Calculated properties

Calculations on CuAgZnSiSTe3 (P1) with HISS yield a theoretical VBM–CBM gap of 1.53 eV.
When SiC (4H, P63mc) is measured, the band gap is 3.25 eV (300 K). Calculations on 27R-SiC (R3m) with GW (G0W0@r²SCAN) yield a theoretical VBM–CBM gap of 2.86 eV.
Calculations on Sn3CuSr2 (Cm) with HSE06 yield a theoretical VBM–CBM gap of 0.00 eV.
Calculations on AgNiTi4 (P4/mmm) with r²SCAN+rVV10 yield a theoretical VBM–CBM gap of 0.00 eV.
As measured, RuNbSi (TiFeSi type, oI36, Ima2) has a band gap of 0 eV (a metal, no gap). Calculations on RuNbSi (I4mm) with HISS yield a theoretical VBM–CBM gap of 0.00 eV.
With WC, we obtain for ordered Ba0.5Sr0.5O (P4/mmm) a theoretical VBM–CBM gap of 2.12 eV.
Calculations on Pb5GeSe6 (C2/m) with HSE06 yield a theoretical VBM–CBM gap of 0.70 eV.
With HSE06, we obtain for Tl2ZnSiTe4 (I-42m) a theoretical VBM–CBM gap of 1.00 eV.
With HSE06, we obtain for NbHf3C2N2 (P4/mmm) a theoretical VBM–CBM gap of 0.00 eV.
As measured, Ga0.75Al0.25As (alloy, F-43m) has a band gap of 1.81 eV (film, 300 K, direct, reflectivity). Calculations on ordered Ga0.75Al0.25As (Amm2) with HSE06 yield a theoretical VBM–CBM gap of 1.58 eV.
Calculations on WTiS3Te (P3m1) with HSE06+D3(BJ) yield a theoretical VBM–CBM gap of 0.00 eV.
As measured, InSr2SbO6 (P21/c) has an optical gap of 4.0 eV (roughly, leaving aside a weak absorption at lower energies, at room temperature, by diffuse reflectance, on a powder). With evGW0@r²SCAN, we obtain for InSr2SbO6 (C2/m) a theoretical VBM–CBM gap of 4.05 eV.
In experiments on unstrained AlPt (cubic chiral B20 (FeSi type), P213), the band gap is 0 eV (metallic, no gap). Calculations on FeSi-type AlPt (+2.4% strain applied along the [111] axis) with LDA yield a theoretical VBM–CBM gap of 0.00 eV.
With revTPSS, we obtain for ordered In0.6Ga0.4As (R3m) (biaxial ε∥ = -1.5%, (0001) plane) a theoretical VBM–CBM gap of 0.00 eV.
Calculations on Sr5BaSSe3Te2 (Cm) with HSE06 yield a theoretical VBM–CBM gap of 2.61 eV.
Calculations on Al3P2N (I-4m2) with HSE06 yield a theoretical VBM–CBM gap of 1.69 eV.